Calculated properties

Compound, Symmetry, System, Theory, Remark, Result, measured
Cd2SnSiSb4, I-4, -, SevenNet-l3i5 (machine-learned potential), -, elastic constant C44 12.54 GPa; Poisson's ratio (Hill average) 0.371; longitudinal speed of sound in a polycrystal 3.161 km/s; transverse speed of sound in a polycrystal 1.432 km/s; elastic Debye temperature 148.3 K, -
WMoTeSe3, Pm, -, rVV10, -, calculated band gap 0.8 eV, -
Ba2CaNbSe6, C2/m, -, MACE-MPA-0 (machine-learned potential), doubtful: it relaxed to a cell whose proportions differ from the given one's by over 8%, formation energy -1.4 eV per atom, -
LaYS2, P4/mmm, -, rev-vdW-DF2, -, formation energy -2.2 eV per atom, -
Ba4Hf3O10, I4/mmm, at p = 2 GPa, r²SCAN0, -, calculated band gap 6.3 eV, -
La2SeSHF, P3m1, 1 + 1 superlattice, DFT (PBEsol), -, formation energy -2.3 eV per atom, -
In5As2Sb3, R3m, +0.75% (11-20) biaxial strain, r2SCAN meta-GGA, -, lattice constant a 4.534 Å; lattice constant c 55.66 Å; density 5.513 g/cm³; mean distance to the nearest neighbour 2.739 Å; shortest distance from In to its first shell of neighbours 2.657 Å; longest distance from In to its first shell of neighbours 2.857 Å, -
Zn4OTe3, P-43m, "+3% (001) biaxial strain, out-of-plane dimension fixed", r²SCAN+SOC, -, calculated band gap 0.0 eV, -
Cd2Sn2As2BiSb, C2, +1.2% uniaxial strain along [100], SevenNet-l3i5+D3(BJ) (machine-learned potential), without LO-TO splitting, highest zone-center phonon 196 cm⁻¹, -
MgZnGeSeS3, P1, -, DFT (PBEsol), -, mean electronic relative permittivity 6.232; long-wavelength refractive index (mean over directions) 2.496, -
Sr4SiGeO8, F222, -, HSE06+BSE, -, refractive index at 589 nm with excitons 1.804, -
LiClF6, R-3, -, DFT (PBEsol), doubtful, density 1.910 g/cm³; lattice constant a 9.433 Å; mean distance from the Li site to its 12 nearest neighbours 2.827 Å, -
Ni2TaAl3, Cmmm, on the lattice of Ti2TaAl3, HSE06 hybrid DFT, -, density of states within about 0.2 eV of the Fermi level 0.440 states/eV per atom, -
PbLa2TiO6, P21/c, -, SOGGA, doubtful: it includes the strain energy of another functional's geometry, formation energy -2.9 eV per atom, -
Sn3O4, P21/c, -1% uniaxial strain along [001], rVV10, without LO-TO splitting, highest zone-center phonon 658 cm⁻¹, "Sn3O4 (monoclinic, P21/c): highest zone-centre phonon 700 cm⁻¹ (film, 295 K, Raman)"
Ti5Mo, P-1, -, r2SCAN meta-GGA, without LO-TO splitting, highest zone-center phonon 250 cm⁻¹, -
Ga3Al2BAs6, P3m1, -, MS2, -, electron effective mass 0.12 electron masses, -
Sn3PbGe8, Cm, -, MACE-MPA-0 (machine-learned potential), -, transverse speed of sound in a polycrystal 1.891 km/s; elastic Debye temperature 209.1 K, -
infinite-layer LaNiO2, -, -1% (100) biaxial strain, DFT (PBEsol), without LO-TO splitting, highest zone-center phonon 577 cm⁻¹, -
In2ZrN2, R-3m, -, DFT-LDA, doubtful: it includes the strain energy of another functional's geometry, formation energy -0.8 eV per atom, -
Cs2ZnF4, I4/mmm, -, PET-MAD-S 1.6 (machine-learned potential), -, volume 19 Å³ per atom, -
Mg3Cd3Se2Te4, P3m1, -1% (0001) biaxial strain, r2SCAN meta-GGA, -, lattice constant a 4.447 Å; lattice constant c 22.15 Å; density 4.721 g/cm³; mean distance to the nearest neighbour 2.707 Å; shortest distance from Te to its first shell of neighbours 2.762 Å; longest distance from Te to its first shell of neighbours 2.830 Å, -
α-boron, R-3m, -1.5% uniaxial strain parallel to [11-20], r2SCAN meta-GGA, without LO-TO splitting, highest zone-center phonon 1201 cm⁻¹, -
Cr3N, P6322, -4.5% (0001) biaxial strain, GAM, -, lowest optical phonon at the zone centre (negative if imaginary) 156.2 cm⁻¹, -
rock-salt zirconium carbide, -, "uniaxial strain ∥ [111]: +2%, transverse dimensions constant", r2SCAN meta-GGA, -, "density of states within about 0.2 eV of the Fermi level 0.134 states/eV per atom; energy relative to the unstrained cell 7.275 meV/atom; uniaxial stress, positive in tension 8.817 GPa", -
ScCuMnGe2, I-4m2, -, DFT-LDA, -, magnetic moment 0.5 μB per atom, -
SrPd2Ge2, I4/mmm, -, AM05, -, density of states within about 0.2 eV of the Fermi level 0.548 states/eV per atom, -
ScSeO3Cl, P21/m, -, r2SCAN meta-GGA, -, electron effective mass 1.63 electron masses, -
MoCo4, I4/m, -, DFT (PBEsol), without LO-TO splitting, highest zone-center phonon 267 cm⁻¹, -
Ba4PoTe3, Pm-3m, +1.6% (001) biaxial strain, PET-MAD-S 1.6 (machine-learned potential), -, "energy relative to the unstrained cell 5.208 meV/atom; mean in-plane stress, positive in tension 1.132 GPa", -
NaRbSeO4, I-4, -, r2SCAN meta-GGA, -, electron effective mass 0.62 electron masses, -
LiBa2AgAs2, P-6m2, -, mTASK, -, electron effective mass 0.11 electron masses, -